Computed values

Compound & Symmetry & Case & Method & Remark & Result & experimental value \\
\hline
Ba2ZrTaO6 & Fm-3m & - & PBEsol & without LO-TO splitting & highest phonon wavenumber at q = 0 (without LO–TO splitting) 769 cm-1 & - \\
B1 Ga1 N1 P1 & P3m1 & - & GW (G0W0@PBE) & - & theoretical smallest direct gap 1.523 eV & - \\
CdMg7O8 & P3m1 & - & PBEsol & - & formation energy from the elements -2.44 eV/atom & - \\
InAl3Sb4 & P-43m & at 3 GPa & DD-PBE0 & - & theoretical energy band gap 1.28 eV & - \\
NbIr & P2/m & - & HISS & - & mean density of states in a window of roughly ±0.2 eV centred on EF 0.624 states/eV per atom & - \\
Cd3 Fe1 Ir2 & P4/mmm & - & HSE06 & not the ground state & formation energy from the elements 0.20 eV/atom & - \\
C1 Mo1 N1 Nb1 & R3m & at a pressure of 10 GPa & LDA & - & atomic volume 10.2 A^3/atom & - \\
Ru5 Si4 Ta1 & P4/mmm & - & PET-MAD-S 1.6 (machine-learned potential) & - & Voigt–Reuss–Hill shear modulus 104.8 GPa; Young's modulus E in the Hill approximation 272.1 GPa; elastic stiffness constant C11 397.7 GPa; elastic stiffness constant C12 119.5 GPa; elastic stiffness constant C13 150.4 GPa; elastic stiffness constant C33 385.1 GPa & - \\
In2 S3 & Pbcn & - & r²SCAN & - & atomic volume 21.6 A^3/atom & In2 S3 (R-3c): volume 21.83 Å³/atom (diffraction) \\
Ge3 Pt1 Sr1 & I4mm & - & r²SCAN-L & - & atomic volume 21.0 A^3/atom & - \\
zincblende SnSi & - & - & r²SCAN & - & ρ 4.474 g/cm3; ⟨dNN⟩ 2.606 angstrom; mean bond length at the Si site for 4-fold coordination 2.606 angstrom; mean bond length at the Sn site for 4-fold coordination 2.606 angstrom & - \\
Hf1 N2 Ti2 & Immm & - & HSE06 & - & mean density of states in a window of roughly ±0.2 eV centred on EF 0.272 states/eV per atom & - \\